Simulation summary

Task: estimate the DFT-HSE06 result for a neutral Ag self-interstitial in Mg4Pt2Ag (R-3m, no. 166) (28-atom cell, from the pure elements) (remark: doubtful: it includes the strain energy of another functional's geometry).
Answer: E_form -0.07 eV

Q: What does optB86b-vdW give for TiAlN (I-4m2)?
A: The electronic density of states near the Fermi level (within about 0.2 eV) is 0.670 states/eV per atom.

Q: What does vdW-DF-C09 give for the (100) surface of YPt2Cu2 (I4/mmm, no. 139) (5.6 Å film)?
A: The E_vac − EF is 3.85 eV.

Q: What does DFT-r2SCAN give for the (10-10) surface of BaMgCu2 (P6_3/mmc, no. 194) (7.8 Å film)?
A: The E_vac − EF is 2.92 eV.

Q: What does PET-OMat-S (machine-learned potential) give for a neutral B vacancy (site 1 of 2) in MnCoB2 (Pmc2_1, no. 26) (32-atom cell, from the pure elements)?
A: The E_form is 1.26 eV.

Task: estimate the DFT-r2SCAN result for V5MoMn4 (P4/mmm).
Answer: unit-cell parameter a 2.892 angstrom, length of lattice vector c 14.58 angstrom, calculated density 7.767 g/cm3, mean nearest-neighbor separation 2.499 angstrom and closest atom–atom distance 2.486 angstrom

Task: estimate the DFT-HSE06 result for the (010) surface of IrPdSi2 (P2_1/m, no. 11) (3.5 Å film).
Answer: calculated band gap 0.00 eV

Task: estimate the PBEsol+DMFT result for a Co dopant on a Cu site in Ca2Pt3Cu (R-3m, no. 166) (1 in 4).
Answer: largest long-lived d-shell local moment in the paramagnetic state 1.149 μ_B and largest instantaneous d-electron local moment 1.698 μ_B

Task: estimate the vdW-DF-cx result for the (010) surface of BaHOCl (Pnma) (4.8 Å film).
Answer: calculated smallest valence-to-conduction band gap at the same k-point 5.151 eV

Task: estimate the HSEsol result for the (001) surface of NiV2S4 (C2/m) (15.6 Å film) (remark: doubtful: it includes the strain energy of another functional's geometry).
Answer: E_surf 2.05 J/m²

Task: estimate the DFT-r2SCAN result for the (110) surface of RuCuAl3 (I4mm, no. 107) (6.6 Å film).
Answer: mean nearest-neighbor separation 2.541 angstrom, film thickness (nucleus to nucleus) 4.615 angstrom and closest atom–atom distance 2.463 angstrom

Experiment gives SrCaSn (Pnma) a volume of 35.12 Å³/atom (diffraction).
Q: What does PET-OMAD-S (machine-learned potential) give for SrCaSn (F-43m, no. 216)?
A: The volume is 37.8 Å^3/atom.

Q: What does DFT-r2SCAN give for the (100) surface of Ca2MgPd2 (Immm, no. 71) (8.6 Å film)?
A: The E_vac − EF is 3.18 eV.

Task: estimate the DFT-HSE06 result for the (001) surface of HfCoGe (Pnma) (14.2 Å film).
Answer: E_vac − EF 3.69 eV

Task: estimate the r²SCAN+D3(BJ)-ATM result for an O dopant on a N site (site 8 of 8) in Hf2Zr5TaN8 (P1, no. 1) (1 in 16).
Answer: energy of substitution -1.73 eV

Q: What does HSE03 give for the (001) surface of Ni2Al5 (C2/c) (13.2 Å film) (remark: doubtful: it includes the strain energy of another functional's geometry)?
A: The E_surf is 1.71 J/m².

Task: estimate the DFT-PBEsol result for the (11-20) surface of CsSrBr3 (R3c) (8.4 Å film).
Answer: mean nearest-neighbor separation 3.044 angstrom, film thickness (nucleus to nucleus) 7.165 angstrom and closest atom–atom distance 2.883 angstrom

Q: What does DFT-r2SCAN give for a neutral Pt vacancy (site 3 of 3) in Pt5AgZn6 (Cmmm) (36-atom cell, from the pure elements)?
A: The E_form is 1.43 eV.

Task: estimate the DFT-PBEsol result for the (100) surface of InGa3Al2As6 (C2) (12.1 Å film).
Answer: E_surf 0.74 J/m²

Task: estimate the rVV10 result for Mn3CoNi4Al8 (I4/mmm, no. 139).
Answer: ΔHf -0.49 eV/atom

Q: What does DFT-HSE06 give for Ge3ZnO4 (Pm, no. 6)?
A: The calculated band gap is 1.94 eV.

Q: What does vdW-DF3-opt1 give for the (100) surface of Ag2SnS2Se (Cmc21) (18.3 Å film) (remark: doubtful: it includes the strain energy of another functional's geometry)?
A: The E_surf is 0.29 J/m².

Task: estimate the PET-OMat-S (machine-learned potential) result for BaSn2Te3 (C2/c) (remark: without LO-TO splitting).
Answer: ω_max(Γ) 124 cm-1

Q: What does r²SCAN+SOC give for a neutral C-on-N antisite (next to 6 Ta) in Ta3V2CN4 (P-6m2) (40-atom cell)?
A: The electronic density of states near the Fermi level (within about 0.4 eV) is 0.436 states/eV per atom.